hybrid DFT (HSE06) predicts that a tungsten-for-titanium substitution (WTi) (next to 8 Al and 4 Ti) in Ti$_3$AgAl$_4$ (P2/m) (W doping level: 16.7%) has a DOS near E$_F$ (about ±0.4 eV) of 0.413 states/eV per atom.
r2SCAN+D3(BJ)-ATM predicts that In2Ga2Se3Te (Pm) has a directional harmonic mean hole mass ⟨1/m$_h$*⟩⁻¹ of 0.238 mₑ.
r2SCAN+rVV10 predicts that a neutral iridium-on-indium antisite defect (IrIn) (7-fold site) in Ir$_3$In$_7$ (Im$\bar{3}$m) (cell size N$_{atoms}$ = 40) (remark: doubtful: the moment doesn't fit the electron count, so bands are partly filled on this k-mesh) has a net μ$_{spin}$ per cell of 1.25 Bohr magnetons and a largest atomic spin magnetic moment of 0.501 Bohr magnetons.
HSEsol predicts that Pd$_2$AgAuSb$_8$ (I4/mmm) has a calculated band-gap energy of 0.0 eV.
MACE-MPA-0 (machine-learned potential) gives a neutral N vacancy in a sheet of GaBNP (32-atom cell, from the pure elements) a formation enthalpy of 1.9 eV.
DFT (r2SCAN) gives the Pb$_4$SSe$_3$(010) surface (C2/m) (t$_{film}$ = 4.3 Å) a CBM depth below vacuum of 3.1 eV.
HISS gives the (010) surface of Ag2HgSnS3Te (Cm) (8.2 Å film) a CBM depth below vacuum of 4.3 eV.
DFT (r2SCAN) predicts that a gold-for-platinum substitution (AuPt) (next to 6 Al and 3 Zr) in ZrPtAl (P$\bar{6}$2c) (substituted fraction x = 1/12) has a DOS near E$_F$ (about ±0.4 eV) of 0.409 states/eV per atom.
DFT (r2SCAN) gives the (010) surface of La3PtCu (C2/m) (6.1 Å film) a surface energy per unit area of 1.0 J/m2.
vdW-DF-cx gives the Hf$_2$ZrN$_2$(11$\bar{2}$0) surface (R3m) (t$_{film}$ = 6.4 Å) (remark: doubtful: it includes the strain energy of another functional's geometry) a surface energy per unit area of 2.7 J/m2.
DFT (r2SCAN) gives Fe$_2$Pd$_8$Au (C2/m) a magnetic moment of 0.8 μB/atom.
r2SCAN+D4+SOC gives MgLaSi$_2$ (I4$_1$/amd) a DOS near E$_F$ (about ±0.4 eV) of 0.240 states/eV per atom.
DFT (PBEsol) gives a neutral vacant titanium site (VTi) in Ti$_2$WCo (P4/mmm) (cell size N$_{atoms}$ = 32) a DOS near E$_F$ (about ±0.4 eV) of 0.906 states/eV per atom, a spin polarisation near the Fermi level of -0.14 % and a largest atomic spin magnetic moment of 0.080 Bohr magnetons.
vdW-DF-cx predicts that a neutral vacant iridium site (VIr) in IrRh$_2$NiAl$_4$ (R$\bar{3}$m) (32-atom host supercell, chemical potentials taken from the elemental phases) (remark: doubtful: it includes the strain energy of another functional's geometry) has a formation enthalpy of 1.7 eV.
r2SCAN+D3(BJ) predicts that TaMo$_2$WSe$_8$ (Pmm2) has a volume of 21 Å3/atom.
hybrid DFT (HSE06) predicts that a neutral vacant zirconium site (VZr) in HfZr$_3$N (Pm$\bar{3}$m) (40-atom host supercell, chemical potentials taken from the elemental phases) (remark: doubtful: it includes the strain energy of another functional's geometry) has a formation enthalpy of 4.1 eV.
DFT (PBEsol) gives Nb substituting for Ta in Ta6GaSb (Pm-3) (1 in 24) a substitution energy of -0.2 eV.
PET-OMAD-S (machine-learned potential) gives MgY$_8$S$_4$ (I4/m) (remark: without LO-TO splitting) a highest Γ-point phonon frequency of 325 cm⁻¹.
PET-OMat-S (machine-learned potential) gives HfZr4Zn (P4/mmm) a volume of 22 Å3/atom.
AM05 gives a thin (101)-oriented layer of MnFe$_2$Al$_3$ (roughly 8 Å in thickness, corresponding to a {310} face of the cubic parent) a magnetic moment of 0.7 μB/atom.
HSE06+D3(BJ) gives a two-dimensional structure of Ag$_2$BrCl$_3$ (Pm) (2-layer) (remark: doubtful) a vacuum work function of 7.2 eV.
optB86b-vdW predicts that the melilite-type Be$_2$Y$_2$SiO$_7$(100) surface (t$_{film}$ = 10.9 Å) has a CBM depth below vacuum of 2.0 eV.
DSH gives Cs3KAg2Sb2 (Pm) a calculated width of the largest electronic gap close to E$_F$ of 2.019 eV and a calculated HOMO-LUMO energy gap ΔE$_{HL}$ of 2.019 eV.
DFT (PBEsol) gives an iron-for-cobalt substitution (FeCo) in Nb$_3$Mo$_3$CoAl (R3) (substituted fraction x = 1/4) a substitution energy of 0.0 eV.
PET-OMat-S (machine-learned potential) gives Nb$_2$Mn$_3$Ge (P6$_3$/mmc) a single-crystal elastic constant C44 of 74.36 GPa, a Poisson's ratio (Voigt–Reuss–Hill average) of 0.284, an isotropic aggregate V$_P$ of 5.370 km/s, a shear sound speed (polycrystalline) of 2.950 km/s and an elastic Debye temperature θ$_D$ of 407.9 K.
HISS gives Sb substituting for Nb in rock-salt NbC (Fm-3m) (1 in 16) a DOS near E$_F$ (about ±0.4 eV) of 0.274 states/eV per atom.
DFT (PBEsol) predicts that the SnGeSSe(100) surface (Pmmn) (t$_{film}$ = 8.0 Å) has a surface energy per unit area of 0.2 J/m2.
DFT-LDA predicts that Zr$_4$AgZn (P4/mmm) has a DOS near E$_F$ (about ±0.2 eV) of 0.857 states/eV per atom.
DFT (r2SCAN) gives a two-dimensional structure of Hf$_2$Ti$_2$Se$_7$Te a unit-cell edge length a of 3.692 Å, a b-axis length of 12.84 Å and a thickness between the outermost atoms of 3.449 Å.
r2SCAN+rVV10 gives a neutral Pd-on-Cu antisite (site 3 of 3) in PdCu6 (R-3m) (28-atom cell) a DOS near E$_F$ (about ±0.4 eV) of 0.296 states/eV per atom.
DFT (PBEsol) gives KGeF$_2$Cl (P2$_1$/m) a formation enthalpy of -2.1 eV/atom.
Measurements on Fe0.5Ni0.5 (alloy, Fm-3m) find a saturation moment per atom of 1.69 μB (experimental value quoted from Swartzendruber et al.). hybrid DFT (HSE06) predicts that NiFe (P2/m) has a magnetic moment of 1.9 μB/atom.